Calculated properties

| Crystal | Symmetry | measured | Theory | Remark | V/N [Å³/atom] |
|---|---|---|---|---|---|
| Ru4Ir3RhCo6 | Pm | - | PET-OMat-S (machine-learned potential) | - | 13.0 |
| orthorhombic perovskite LaGaO3 | - | volume 11.74 Å³/atom (diffraction) | PBEsol | - | 11.8 |
| Ba3Mg2As4 | C2/m | - | r²SCAN | - | 29.7 |
| BaIr4Ge6 | I-42m | - | PBEsol | - | 18.3 |
| Cd2SnPbAs2Sb2 | C2 | - | r²SCAN | - | 32.4 |
| Ta2W6NbMo | Amm2 | - | SOGGA | - | 16.0 |
| Sr2IrCuO6 | I4/m | - | SevenNet-0 (machine-learned potential) | not the ground state; doubtful: it relaxed to a cell whose proportions differ from the given one's by over 8% | 12.6 |
| ordered Mg0.5Zn0.25Cd0.25Te0.125S0.125Se0.75 | Cm | - | PET-OMat-S (machine-learned potential) | - | 27.1 |